{"formula": "Ge1 Mn6 Nd1 Si5", "sg": "P6mm", "xc": "GGA-PBE", "mass density [g/cm³]": 6.465, "⟨dNN⟩ [angstrom]": 2.468, "a [angstrom]": 5.070, "c [angstrom]": 7.926, "mean Ge–neighbor distance (6 nearest neighbors) [angstrom]": 2.617, "mean Si–neighbor distance (6 nearest neighbors) [angstrom]": 2.490}
{"formula": "D022 CrNi3", "case": "(100) face, thickness t = 5.2 Å", "xc": "revPBE", "remark": "not the ground state", "DOS near EF (about ±0.2 eV) [states/eV per atom]": 1.471, "electron spin polarization in an energy window around EF [%]": 32.78, "highest spin moment of any atom [μB]": 3.194}
{"formula": "ordered Mg0.4Zn0.6O", "sg": "R-3m", "case": "substitutional La impurity at the Mg site, sublattice concentration 1/8", "xc": "r²SCAN", "calculated largest eigenvalue gap in the neighborhood of the Fermi level [eV]": 2.281, "calculated energy gap between occupied and unoccupied states [eV]": 0.000, "experimental value": "Mg0.4Zn0.6O (alloy, wurtzite, P63mc): optical gap = 4.35 eV (film, 298 K, direct-gap plot, excitonic edge, barrier layer, optical transmittance)"}
{"formula": "ordered AlSe0.5S0.5", "case": "substitutional As impurity at the Se site in a sheet, sublattice concentration 1/9", "xc": "GGA-PBEsol", "electron affinity [eV]": 5.1}
{"formula": "HP3-silicon disulfide", "case": "(110) face, thickness t = 7.6 Å", "xc": "PBE0@PBE", "electron affinity [eV]": 3.7}
{"formula": "Cd5 Hg1 S6", "sg": "Pm", "xc": "MACE-MPA-0+D3(BJ) (machine-learned potential)", "volume per atom [Å3/atom]": 25}
{"formula": "La2 Zn17", "sg": "R-3m", "case": "substitutional Hf impurity at the La site, sublattice concentration 1/4", "xc": "r²SCAN", "DOS near EF (about ±0.4 eV) [states/eV per atom]": 0.232}
{"formula": "ordered W0.5Mo0.5Se2", "sg": "P-6m2", "case": "neutral O interstitial defect, periodic cell with 24 atoms", "xc": "PBE+D3(BJ)", "largest displacement of a host atom [angstrom]": 0.361}
{"formula": "ordered Ge0.125Si0.875", "sg": "P1", "case": "neutral Si-site vacancy (site 3 of 7), Ge-rich environment, 32 atoms per supercell", "xc": "GGA-PBEsol", "defect formation energy [eV]": 3.1}
{"formula": "γ-brass Ir2Zn11", "case": "neutral Zn-site vacancy (12-fold site), periodic cell with 26 atoms", "xc": "GGA-PBE", "remark": "doubtful", "DOS near EF (about ±0.4 eV) [states/eV per atom]": 0.389}
{"formula": "titanium monosulfide", "case": "thin film exposing the (10-10) face, ≈8-Å-thick layer", "xc": "GGA-PBE", "DOS near EF (about ±0.2 eV) [states/eV per atom]": 1.213}
{"formula": "Bi4 S6 Sb4 Se5 Te1", "sg": "Pm", "xc": "PBE+D3(BJ)", "mh* (harmonic average over directions) [m0]": 0.460, "enthalpy of mixing ΔH_mix from the Cm end members Bi2Sb2S3Se3 and Bi2Sb2S3Te3 [meV/atom]": 7.311}
{"formula": "Ge1 Mg2 O6 Ti1", "sg": "R3", "xc": "GGA-PBEsol", "electron effective mass m* [m0]": 1.41}
{"formula": "La2 O9 Si3", "sg": "P63/m", "case": "substitutional B impurity at the Si site, sublattice concentration 1/6", "xc": "PBE+D3", "total magnetization of the cell [μB]": 1, "highest spin moment of any atom [μB]": 0.393}
{"formula": "Ge1 O16 Si6 Sn1", "sg": "C2/m", "xc": "SevenNet-0 (machine-learned potential)", "Voigt–Reuss–Hill shear modulus [GPa]": 160.0, "aggregate Young's modulus Y (VRH) [GPa]": 400.8, "Γ-point frequency of the computational cell's topmost phonon branch [cm^-1]": 894.8, "enthalpy of mixing ΔH_mix from the P2/m end members GeSi3O8 and SnSi3O8 [meV/atom]": 7.225}
{"formula": "Ti2NO", "sg": "R-3m", "xc": "GGA-PBEsol", "a [angstrom]": 2.985, "c [angstrom]": 14.78, "mass density [g/cm³]": 5.493, "⟨dNN⟩ [angstrom]": 2.083, "minimum nearest-neighbour distance [angstrom]": 2.044}
{"formula": "ordered InSe0.5S0.5", "sg": "P63mc", "case": "atomically thin sheet, 2-layer", "xc": "PBE+D3", "remark": "doubtful", "electron affinity [eV]": 4.5}
{"formula": "alpha-chromium", "case": "(111) face, thickness t = 4.1 Å", "xc": "GGA-PBEsol", "DOS near EF (about ±0.2 eV) [states/eV per atom]": 0.860}
{"formula": "alumina", "sg": "R-3", "case": "(11-20) face, thickness t = 4.8 Å", "xc": "PBE+D3(BJ)", "calculated minimum direct band gap [eV]": 3.476, "experimental value": "bulk Al2O3 (α, R-3c): band gap = 8.8 eV (300 K)"}
{"formula": "Hg2 S1 Te2 Zn1", "sg": "Cm", "xc": "PBEsol+D3", "volume per atom [Å3/atom]": 28}
{"formula": "Al1 In1 Se1 Te1", "sg": "P3m1", "case": "atomically thin sheet, 3-layer", "xc": "r²SCAN", "remark": "doubtful", "electron affinity [eV]": 4.8}
{"formula": "HgZnSSe", "sg": "P3m1", "case": "neutral Hg vacancy (next to 3 S and 1 Se), 32-atom cell, from the pure elements", "xc": "PET-MAD-S 1.6+D3(BJ) (machine-learned potential)", "defect formation energy [eV]": 1.8}
{"formula": "Al1 As2 Ga2 P1", "sg": "P3m1", "case": "(11-20) face, thickness t = 10.0 Å", "xc": "SCAN", "remark": "doubtful: it includes the strain energy of another functional's geometry", "γ_surf [J/m2]": 0.8}
{"formula": "Cd2 Mg1 Te5 Zn2", "sg": "Cm", "case": "neutral Zn-site vacancy (site 1 of 2), 30-atom supercell, referenced to the pure elements", "xc": "DFT-LDA", "remark": "doubtful: it includes the strain energy of another functional's geometry", "defect formation energy [eV]": 2.5}
{"formula": "Zr2CN", "sg": "P4/mmm", "xc": "PET-MAD-S 1.6 (machine-learned potential)", "volume per atom [Å3/atom]": 13}
{"formula": "Mo2 Nb1", "sg": "Fmmm", "case": "(010) face, thickness t = 11.3 Å", "xc": "r²SCAN", "vacuum work function [eV]": 4.5}
{"formula": "Al1 Ga1 In1 N5 Sc2", "sg": "Imm2", "xc": "GGA-PBEsol", "mh* (harmonic average over directions) [m0]": 0.473, "Γ-point frequency of the computational cell's topmost phonon branch [cm^-1]": 663.1}
{"formula": "Co1 Ir1 Ni1 Si6", "sg": "Imm2", "case": "neutral Co self-interstitial, 36-atom supercell, referenced to the pure elements", "xc": "revPBE", "remark": "doubtful: it includes the strain energy of another functional's geometry", "defect formation energy [eV]": 0.1}
{"formula": "niobium nitride", "sg": "P-3m1", "case": "substitutional O impurity at the N site, sublattice concentration 1/18", "xc": "GGA-PBEsol", "DOS near EF (about ±0.4 eV) [states/eV per atom]": 0.320}
{"formula": "Cl4 Pb1 Sr1", "sg": "R-3m", "case": "(11-20) face, thickness t = 10.0 Å", "xc": "GGA-PBE", "IP [eV]": 6.8}
{"formula": "antimony selenide", "sg": "Pnma", "case": "atomically thin sheet, 2-layer", "xc": "RPBE+D3", "IP [eV]": 4.7, "experimental value": "Sb2Se3 (orthorhombic, Pbnm setting, Pnma): ionisation energy = 5.13 eV ((100) face, XPS valence band edge and secondary electron cut-off)"}
{"formula": "Co1 Ni2 Si6", "sg": "Immm", "xc": "GGA-PBE", "a [angstrom]": 3.823, "lattice parameter b [angstrom]": 5.382, "c [angstrom]": 11.47, "mass density [g/cm³]": 4.854, "⟨dNN⟩ [angstrom]": 2.325, "mean Si–neighbor distance (4 nearest neighbors) [angstrom]": 2.338}